First-principles data

[r²SCAN] CaBi₂O₄(1 1 1) surface (P4₂/mbc) (remark: perhaps lowered by a distortion): surface energy = 0.53 J/m2
[r²SCAN] NbNi₆As (Pm3̄m): calculated band gap = 0.00 eV
[r²SCAN] TiRu7O16 (Immm), neutral O vacancy: change of the net moment by a vacancy = 1.1 μB
[r²SCAN] Rh₃CuGa₆(011̄1) surface (P3m1): surface energy = 1.22 J/m2
[HSE06] LiNbO3-type MgGeO₃: calculated least direct gap = 4.74 eV [measured: MgGeO3 (Pbca): optical gap = 5.68 eV (polycrystal, 295 K, diffuse reflectance)]
[HSE06] RbSbS₃ (Pbcm): calculated least direct gap = 2.09 eV, calculated band gap with spin-orbit coupling = 2.09 eV
[HSE06] LiFeO₂ (P6₃mc): calculated band gap = 2.45 eV
[r²SCAN+rVV10] NaLiCdTe2 (Cmc21): shear modulus = 10 GPa, Young's modulus = 28 GPa
[HSE06] Na2MgGeO4 (Pc): calculated band gap = 5.14 eV
[r²SCAN] Zr₂TiVN₄ (R3̄m): bulk modulus = 246 GPa
[r²SCAN] Na₁₂BiNb₃O₁₆ (R3m): bulk modulus = 70 GPa
[r²SCAN+U+rVV10] Y3CuO6 (P-1): bulk modulus = 154 GPa
[r²SCAN] Sc₃Ag₂Zn₂(1 1 2) surface (I4/mmm): work function = 3.63 eV
[PBEsol] BaLa5AlSnO2 (P4/mmm): density = 6.56 g/cm³, energy above competing phases = 44 meV/atom, states at Fermi level = 0.62 per eV per atom
[r²SCAN] CdMnSiO₅ (C2/c): shear modulus = 75 GPa, Young's modulus = 193 GPa
[r²SCAN] KWO₃ (Cmcm): volume = 13.6 Å³/atom
[r²SCAN] MgAl₂GeP₄ (I4̄): density = 2.68 g/cm³, energy above competing phases = 31 meV/atom, cohesive energy = 3.83 eV/atom
[r²SCAN] Ni₄H₃(1 0 1) surface (I4/mmm): work function = 4.36 eV
[r²SCAN] ordered Hf₀.₅Ti₀.₅O₂ (P2/c): bulk modulus = 200 GPa [measured: Hf0.5Ti0.5O2 (columbite-type (alpha-PbO2), disordered cations, Pbcn): bulk modulus = 147 GPa (ceramic, 300 K, high-pressure x-ray diffraction)]
[r²SCAN+rVV10] SrY₃Si₄ (Cmcm): magnetic moment = 0.00 μB/atom
[HSE06] Zr15GeO32 (I-42m): calculated band gap with spin-orbit coupling = 5.72 eV
[r²SCAN] La₂FeIr₂ (C2/c): magnetic moment = 0.00 μB/atom
[r²SCAN] TaSi4N7 (P63mc): bulk modulus = 244 GPa
[r²SCAN] Ti₅Re₂O₁₄(2 1 1̄) surface (P2₁/c): surface energy = 0.94 J/m2